Simulation summary

ordered LaSb₀.₂₅P₀.₇₅ (Pm3̄m, cubic) by PET-MAD-S 1.6 (machine-learned potential) => heat of formation -1.67 eV/atom
Y₂TaNbO₈ (Immm, orthorhombic) by r²SCAN => mh* (harmonic average over directions) 2.269 m_0
PtNiSi₂ (P4mm, tetragonal) by PET-OMat-S (machine-learned potential) (remark: without LO-TO splitting) => ω_max(Γ) 393 cm⁻¹
Ta₂VSi₆ (C222, orthorhombic) by GGA-PBEsol => D_calc 7.791 g/cm³, average nearest-neighbour interatomic distance 2.516 Å, length of lattice vector a 4.672 Å, b lattice parameter 8.184 Å, lattice parameter c 6.481 Å, average V-site bond length (10 nearest neighbors) 2.632 Å
GeTiO₄ (Pmn2₁, orthorhombic) by SevenNet-l3i5 (machine-learned potential) => atomic volume 10.2 Å3/atom
GeZrO₃ (Pm3̄m, cubic) by SevenNet-0 (machine-learned potential) => heat of formation -1.97 eV/atom
Na₂PtO₂ (Immm, orthorhombic), uniaxial [001] strain of +1% by GGA-PBE => atomic volume 14.2 Å3/atom [measured: unstrained Na2PtO2 (Immm): volume 13.71 Å³/atom (diffraction)]
trigonal magnesium bismuthide by BLYP+D3(BJ) => atomic volume 26.8 Å3/atom
Ta₂Ru₃Co₃ (Pmmm, orthorhombic), shear strain of +4.5% between the [010] and [100] directions by r2SCAN+rVV10 => N(E) within ~0.2 eV of EF 0.977 states/eV per atom
lead iron tantalate (Pb₂FeTaO₆) (Pmm2, orthorhombic), -2% equibiaxial strain in (010) by GGA-PBEsol (remark: not the ground state) => N(E) within ~0.2 eV of EF 0.268 states/eV per atom, near-EF spin polarization -55.30 %, largest single-site spin moment (m_max) 3.351 Bohr magnetons [measured: unstrained Pb2FeTaO6 (alloy, R3m): ordered moment 3.08 μB (for Fe, 10 K, neutron powder diffraction)]
LiCrP2O7 (P21) by PBE+U => largest single-site spin moment (m_max) 2.920 Bohr magnetons
TaMo₃S₄Se₄ (P3m1, trigonal), -2% equibiaxial strain in (0001) by rev-vdW-DF2 => length of lattice vector a 3.205 Å, lattice parameter c 25.48 Å, D_calc 6.689 g/cm³, average nearest-neighbour interatomic distance 2.481 Å, distance from tantalum to the closest atom in its first coordination shell 2.565 Å, maximum distance from Ta to its first-shell neighbors 2.567 Å
AlBN₂ (R3m, rhombohedral), -0.5% equibiaxial strain in (0001) by GGA-PBE => strain energy per atom 0.797 meV atom⁻¹, avg. in-plane stress (+ = tension) -2.849 GPa
Au (Fm-3m) by r²SCAN => atomic volume 17.8 Å3/atom [measured: volume 16.96 Å³/atom (diffraction)]
KTiOSe (Pmm2, orthorhombic), +1.5% equibiaxial strain in (100) by GGA-PBEsol => length of lattice vector a 3.463 Å, b lattice parameter 4.311 Å, lattice parameter c 6.327 Å, D_calc 3.199 g/cm³, average nearest-neighbour interatomic distance 2.249 Å, distance from oxygen to the closest atom in its first coordination shell 1.914 Å
Li₄CoCuIn₂ (R3m, rhombohedral), -0.75% equibiaxial strain in (112̄0) by GGA-PBEsol => lattice strain perpendicular to the (112̄0) planes 0.432 %
Rb2NiAs2O7 (P21212) by r²SCAN => largest single-site spin moment (m_max) 1.700 Bohr magnetons
ordered Sn₀.₅Si₀.₅C (P3m1, trigonal), -2.25% equibiaxial strain in (0001) by LDA => strain energy per atom 19.23 meV atom⁻¹, avg. in-plane stress (+ = tension) -11.36 GPa
ordered W₀.₅Mo₀.₅Al₅ (P312, trigonal) by EAM (force field) => K0 69 GPa
Al10P8SbAs (Pm) by HSE03 (remark: doubtful: the step to a band edge, which was taken from another method's bands, may not hold here) => calculated bandgap 0.93 eV
zincblende Si₀.₅Ge₀.₅ by PET-MAD-S 1.6 (machine-learned potential) => total energy with respect to the Cm structure 8.09 meV atom⁻¹
IrCo3GeSi3 (R3), at 7.5 GPa by PET-OMat-S (machine-learned potential) (remark: without LO-TO splitting) => ω_max(Γ) 414 cm⁻¹
Cu (Fm-3m) by GGA-PBE => N(E) within ~0.2 eV of EF 0.308 states/eV per atom, average Fermi velocity 10.76 10⁵ m/s
AlGa2N3 (Cc), -0.5% uniaxial strain along [100] by PBE0@PBE => calculated direct band gap 4.483 eV [measured: AlGa2N3 (alloy, P63mc): band gap 4.09 eV (film, photoluminescence peak)]